Calculated properties

rutile TiO2 (P42/mnm); GW (G₀W₀@r²SCAN); calculated maximum bandgap in the neighbourhood of the Fermi energy: 3.280 eV; calculated HOMO-LUMO gap: 3.280 eV; vs experiment: band gap = 3.03 eV (rutile)
rhombohedral boron nitride, neutral interstitial H, 50-atom cell, B-rich; rVV10; defect formation enthalpy ΔH$_f$: 3.22 eV
Pt$_2$Si$_3$ (#194); HSEsol; electronic density of states near the Fermi level (within about 0.4 eV): 0.230 states/eV per atom
copper germanium selenide (Cu$_2$GeSe$_3$) (#36); SevenNet-l3i5 (machine-learned potential); formation enthalpy: -0.24 eV per atom; vs experiment: Cu2GeSe3 (Cc): formation enthalpy = -170 kJ/mol, or -0.3 eV per atom (at 298 K, by electromotive force measurements)
uranium dibismuthide (UBi$_2$) (#129), Mg atom occupying a Bi lattice site (5-fold site), 25% Mg; MS-B86bl (remark: not the ground state); electronic density of states near the Fermi level (within about 0.4 eV): 1.715 states/eV per atom; spin polarisation in the vicinity of the Fermi level: 76.08 %; net μ$_{spin}$ per cell: 5.99 μB; largest single-site spin moment (m$_{max}$): 2.723 μB
In$_4$Ga$_3$As$_7$ (#1), neutral vacant Ga site (site 3 of 3), 28-atom cell, from the pure elements; DFT-r2SCAN; defect formation enthalpy ΔH$_f$: 3.69 eV
(100) PbTi$_2$O$_5$ surface (#59), 7.4 Å film; DFT-HSE06; mean nearest-neighbor separation: 1.842 Å; film thickness measured between the outermost atomic centers: 5.803 Å; smallest interatomic separation: 1.690 Å
CaSc$_2$Pt$_3$ (#123); DFT-r2SCAN; a: 3.316 Å; c: 10.28 Å; calculated density: 10.50 g/cc; mean nearest-neighbor separation: 2.832 Å; smallest interatomic separation: 2.753 Å